{"formula": "In2SSn2Te4", "sg": "P-3m1", "xc": "r2SCAN+rVV10", "atomic volume [Å³ per atom]": 30.0}
{"formula": "MoPt4", "sg": "I4/m", "case": "under biaxial strain of -0.5% in the (001) plane", "xc": "PBEsol", "atomic volume [Å³ per atom]": 14.9}
{"formula": "GaTaTiW", "sg": "F-43m", "xc": "PBEsol", "atomic volume [Å³ per atom]": 15.9}
{"formula": "Ag2GeS4Sr", "sg": "I222", "xc": "r²SCAN", "atomic volume [Å³ per atom]": 22.6}
{"formula": "BaHfS3", "sg": "C2/m", "xc": "r2SCAN+SOC", "atomic volume [Å³ per atom]": 25.8}
{"formula": "Al5InAs6", "sg": "P-31m", "xc": "PBEsol", "atomic volume [Å³ per atom]": 18.9}
{"formula": "BrClH2O2PbSr", "sg": "Cm", "case": "ε_[100] = +3%, uniaxial", "xc": "PBEsol", "atomic volume [Å³ per atom]": 18.4}
{"formula": "Cd5S4Se", "sg": "Cm", "case": "+4.5% uniaxial strain along [010]", "xc": "PET-OMat-S (machine-learned potential)", "atomic volume [Å³ per atom]": 27.2}
{"formula": "ZnGeTe2", "sg": "P3m1", "xc": "vdW-DF3-opt1", "atomic volume [Å³ per atom]": 27.9}
{"formula": "AlGa2N3", "sg": "I-4m2", "case": "under biaxial strain of -1.5% in the (110) plane", "xc": "SevenNet-0 (machine-learned potential)", "atomic volume [Å³ per atom]": 11.2}
{"formula": "As2Mo", "sg": "C2/m", "case": "under biaxial strain of +1.6% in the (001) plane", "xc": "HISS", "atomic volume [Å³ per atom]": 16.7, "experiment": "unstrained As2Mo (C2): volume 16.77 Å³/atom (diffraction)"}
{"formula": "B2Ir2LaN2Y", "sg": "P4mm", "xc": "PET-OMat-S (machine-learned potential)", "atomic volume [Å³ per atom]": 13.7}
{"formula": "Pb2GeSi", "sg": "P3m1", "xc": "LDA", "atomic volume [Å³ per atom]": 27.7}
{"formula": "Sc3GaO", "sg": "Pmmm", "xc": "AM05", "atomic volume [Å³ per atom]": 16.4}
{"formula": "fluorite-type Cl2Sr", "sg": "Fm-3m", "case": "under biaxial strain of -1.2% in the (111) plane", "xc": "PET-OMat-S+D3(BJ) (machine-learned potential)", "atomic volume [Å³ per atom]": 27.8, "experiment": "unstrained Cl2Sr (Fm-3m): volume 28.23 Å³/atom (diffraction)"}
{"formula": "As3GaIn3Sb", "sg": "R3m", "xc": "MACE-MPA-0 (machine-learned potential)", "atomic volume [Å³ per atom]": 29.7}
{"formula": "rock-salt NaCl", "sg": "Fm-3m", "xc": "PET-OMAD-S (machine-learned potential)", "atomic volume [Å³ per atom]": 22.1, "experiment": "volume 22.43 Å³/atom (diffraction)"}
{"formula": "OSc3Ta", "sg": "Pm-3m", "xc": "MACE-MPA-0 (machine-learned potential)", "atomic volume [Å³ per atom]": 17.2}
{"formula": "BaGe3Pd", "sg": "I4mm", "case": "pressurized to 1 GPa", "xc": "LDA", "atomic volume [Å³ per atom]": 20.4}
{"formula": "FeTa5", "sg": "Cmmm", "xc": "HISS", "atomic volume [Å³ per atom]": 16.7}
{"formula": "AuInPd", "sg": "F-43m", "xc": "rev-vdW-DF2", "atomic volume [Å³ per atom]": 20.9}
{"formula": "CrV5", "sg": "Cmmm", "xc": "HSEsol", "remark": "doubtful: it relaxed to a cell whose proportions differ from the given one's by over 8%", "atomic volume [Å³ per atom]": 12.4}
{"formula": "I2K6OS", "sg": "Fm-3m", "xc": "PBEsol+D3(BJ)", "atomic volume [Å³ per atom]": 32.1}
{"formula": "Al2LaRh3", "sg": "P6/mmm", "xc": "LDA", "atomic volume [Å³ per atom]": 16.7}
{"formula": "Br2Cl4Cs2Hf", "sg": "C2/m", "xc": "vdW-DF3-opt1", "atomic volume [Å³ per atom]": 30.6}
{"formula": "GaInTe", "sg": "P3m1", "case": "ε_[0001] = -2%, uniaxial", "xc": "HSE06", "atomic volume [Å³ per atom]": 28.4}
{"formula": "GaIn3S3Se3", "sg": "R3", "xc": "PBEsol", "atomic volume [Å³ per atom]": 22.6}
{"formula": "IrNi2InB", "sg": "P4/mmm", "xc": "r²SCAN", "atomic volume [Å³ per atom]": 12.6}
{"formula": "AlN2Sc", "sg": "P-4m2", "case": "pressurized to 8 GPa", "xc": "r2SCANh", "atomic volume [Å³ per atom]": 11.8}
{"formula": "scheelite-type BaO4W", "sg": "I4_1/a", "xc": "HSE06", "atomic volume [Å³ per atom]": 17.0}
{"formula": "IrMn", "sg": "Pmma", "xc": "vdW-DF3-opt1", "remark": "not the ground state; doubtful", "atomic volume [Å³ per atom]": 12.3, "experiment": "IrMn (P4/mmm): volume 13.53 Å³/atom (diffraction)"}
{"formula": "AuClCs2", "sg": "Fm-3m", "xc": "HSE06", "atomic volume [Å³ per atom]": 39.6}